Calculations on PbHg2ZnTe4 (Pmm2, No. 25) with MACE-MPA-0 (machine-learned potential) (remark: without LO-TO splitting) yield a highest-frequency Γ mode without LO–TO splitting of 162 cm^-1.
With PBEsol, we obtain for CaZn4Se4Te (Imm2, No. 44) (remark: without LO-TO splitting) a highest-frequency Γ mode without LO–TO splitting of 273 cm^-1.
Calculations on PdCuZnAl (P4mm, No. 99) with PET-OMat-S (machine-learned potential) (remark: without LO-TO splitting) yield a highest-frequency Γ mode without LO–TO splitting of 284 cm^-1.
Calculations on Ba4O3 (P-43m, No. 215) ((111)-plane biaxial strain: +1.2%) with MACE-MPA-0 (machine-learned potential) (remark: without LO-TO splitting) yield a highest-frequency Γ mode without LO–TO splitting of 293 cm^-1.
Calculations on CdHg2Zn2Se5 (I-4m2, No. 119) ((001)-plane biaxial strain: +1%) with PET-OMat-S (machine-learned potential) (remark: without LO-TO splitting) yield a highest-frequency Γ mode without LO–TO splitting of 199 cm^-1.
Calculations on ZnGa2GeO6 (P-3m1) with r2SCAN+D3(BJ) (remark: without LO-TO splitting) yield a highest-frequency Γ mode without LO–TO splitting of 829 cm^-1.
With PET-MAD-S 1.6 (machine-learned potential), we obtain for SrCuGe (P63/mmc, No. 194) (remark: without LO-TO splitting) a highest-frequency Γ mode without LO–TO splitting of 208 cm^-1.
Calculations on TaNi2Si2 (I4/mmm, No. 139) (at p = 10 GPa) with r²SCAN (remark: without LO-TO splitting) yield a highest-frequency Γ mode without LO–TO splitting of 604 cm^-1.
With r²SCAN, we obtain for SrMgSb (I4/mmm, No. 139) (remark: without LO-TO splitting) a highest-frequency Γ mode without LO–TO splitting of 227 cm^-1.
With MACE-MPA-0 (machine-learned potential), we obtain for InGa4P2Bi3 (I-4m2) (remark: without LO-TO splitting) a highest-frequency Γ mode without LO–TO splitting of 306 cm^-1.
With MACE-MPA-0 (machine-learned potential), we obtain for Ba6ZrTe3Se5 (Fmm2, No. 42) (remark: without LO-TO splitting) a highest-frequency Γ mode without LO–TO splitting of 145 cm^-1.
With r²SCAN, we obtain for AlN (R3m, No. 160) (at p = 2.5 GPa) (remark: without LO-TO splitting) a highest-frequency Γ mode without LO–TO splitting of 886 cm^-1. In experiments on AlN (F-43m), the highest zone-centre phonon is 646 cm⁻¹ (film, infrared spectroscopic ellipsometry).
With PBEsol, we obtain for CeLiGe (P63/mmc, No. 194) (remark: without LO-TO splitting) a highest-frequency Γ mode without LO–TO splitting of 429 cm^-1.
Calculations on Nb2AuC (R-3m, No. 166) with PBEsol (remark: without LO-TO splitting) yield a highest-frequency Γ mode without LO–TO splitting of 666 cm^-1.
With PBEsol, we obtain for NbCoNiAl (F-43m, No. 216) (at p = 4.5 GPa) (remark: without LO-TO splitting) a highest-frequency Γ mode without LO–TO splitting of 324 cm^-1.
Calculations on GeInSbSe (P3m1, No. 156) with SevenNet-0+D3(BJ) (machine-learned potential) (remark: without LO-TO splitting) yield a highest-frequency Γ mode without LO–TO splitting of 237 cm^-1.
Calculations on L11 PtPd with PBEsol (remark: without LO-TO splitting) yield a highest-frequency Γ mode without LO–TO splitting of 221 cm^-1.
Calculations on In2AsN (P4/mmm) (at 8 GPa) with AM05 (remark: without LO-TO splitting) yield a highest-frequency Γ mode without LO–TO splitting of 293 cm^-1.
Calculations on Sc2In2Se5S (Cm, No. 8) with rVV10 (remark: without LO-TO splitting) yield a highest-frequency Γ mode without LO–TO splitting of 281 cm^-1.
Calculations on Mg3Zr2 (R-3m) (+2% biaxial strain in the (0001) plane) with PET-MAD-S 1.6 (machine-learned potential) (remark: without LO-TO splitting) yield a highest-frequency Γ mode without LO–TO splitting of 243 cm^-1.
With PET-OMat-S (machine-learned potential), we obtain for NiCuTe (F-43m, No. 216) ((001)-plane biaxial strain: -3%) (remark: without LO-TO splitting) a highest-frequency Γ mode without LO–TO splitting of 220 cm^-1.
With PET-MAD-S 1.6 (machine-learned potential), we obtain for RuGe2 (C2/m) (+1% uniaxial strain along [100], other dimensions held) (remark: without LO-TO splitting) a highest-frequency Γ mode without LO–TO splitting of 305 cm^-1.
Calculations on Ca2GaGe (Amm2, No. 38) with PBEsol (remark: without LO-TO splitting) yield a highest-frequency Γ mode without LO–TO splitting of 213 cm^-1.
With PET-OMAD-S (machine-learned potential), we obtain for Ag2AlBSe4 (I-4, No. 82) (remark: without LO-TO splitting) a highest-frequency Γ mode without LO–TO splitting of 536 cm^-1.
With PBEsol, we obtain for Ni2AuAg (Fm-3m) (remark: without LO-TO splitting) a highest-frequency Γ mode without LO–TO splitting of 218 cm^-1.
Calculations on BAl4PSb4 (R3m, No. 160) with PBEsol (remark: without LO-TO splitting) yield a highest-frequency Γ mode without LO–TO splitting of 542 cm^-1.
Calculations on CdTi2C (R3m, No. 160) with HSE12 (remark: without LO-TO splitting) yield a highest-frequency Γ mode without LO–TO splitting of 660 cm^-1.
With HSE06, we obtain for LaInF6 (Fm-3m, No. 225) ((001)-plane biaxial strain: +1%) (remark: without LO-TO splitting) a highest-frequency Γ mode without LO–TO splitting of 573 cm^-1.
Calculations on MgZn5Te6 (P3m1, No. 156) ((10-10)-plane biaxial strain: -0.8%) with PBEsol (remark: without LO-TO splitting) yield a highest-frequency Γ mode without LO–TO splitting of 292 cm^-1.
With MACE-MPA-0 (machine-learned potential), we obtain for K3InNb2O8 (P-3m1, No. 164) (remark: without LO-TO splitting) a highest-frequency Γ mode without LO–TO splitting of 854 cm^-1.
With r2SCAN+rVV10, we obtain for CrSe2 (R-3m, No. 166) (remark: without LO-TO splitting) a highest-frequency Γ mode without LO–TO splitting of 253 cm^-1.
With r2SCAN+D3(BJ)-ATM, we obtain for InGaB2N4 (Amm2) (+3.6% uniaxial strain along [010]) (remark: without LO-TO splitting) a highest-frequency Γ mode without LO–TO splitting of 934 cm^-1.